Calculated properties

crystal, space group, system, functional, remark, atomic volume [Å³ per atom], experimental value
MgHfNi4, F-43m, under biaxial strain of -1.2% in the (001) plane, optB86b-vdW, -, 13, -
CdI2-type TiTe2, -, -, LDA, -, 24, volume 26.76 Å³/atom (diffraction)
BaSnHf2O6, Fm-3m, -, r²SCAN, -, 14, -
WRe2S4Se2, P-6m2, -, rev-vdW-DF2, -, 20, -
Sr2IrRhZn4, Amm2, -, r²SCAN, -, 21, -
HfTa3C2, C2/m, -, GGA-PBEsol, -, 14, -
CdGeI4, C2/m, -, r2SCAN+rVV10, -, 36, -
BeCd3Te4, P-4m2, -, r²SCAN, -, 32, -
Cd3Zn3S2Te4, P3m1, -, HSE, -, 29, -
SrMnP, P4/nmm, at 4.5 GPa, r²SCAN, doubtful, 20, -
Cs2Te5, C2/m, -, GGA-PBEsol, -, 40, -
Cs2NpCl6, Fm-3m, -, GGA-PBEsol, -, 32, -
Pt3HgIn2, P4/mmm, under biaxial strain of +1.5% in the (001) plane, GGA-PBEsol, -, 17, -
Cr4CoRh, F-43m, -, GGA-PBEsol, -, 12, -
MnCoPd2Ni8, P-1, -, r²SCAN, -, 12, -
MgBeZn2O4, I-42m, -, N12-SX, -, 10, -
MoRu6Co, Cmm2, -1.6% uniaxial strain along [010], GGA-PBEsol, -, 13, -
K2FeRuO6, R3m, -1.5% uniaxial strain parallel to [0001], GGA-PBEsol, -, 13, -
Sr2CuAuIn4, Amm2, -, HISS, -, 25, -
Cs2LiAgBr2Cl2, Pmm2, -, GGA-PBEsol, -, 31, -
Mn2Fe3Co2, Cm, -, r²SCAN, doubtful, 12, -
Zr4HfWN6, C2/m, -, HSE, -, 13, -
SbSe2, C2/m, under biaxial strain of -1% in the (001) plane, PET-OMAD-S+D3(BJ) (machine-learned potential), -, 24, -
V3Cr4, R-3, -0.5% uniaxial strain parallel to [0001], MACE-MPA-0 (machine-learned potential), -, 12, -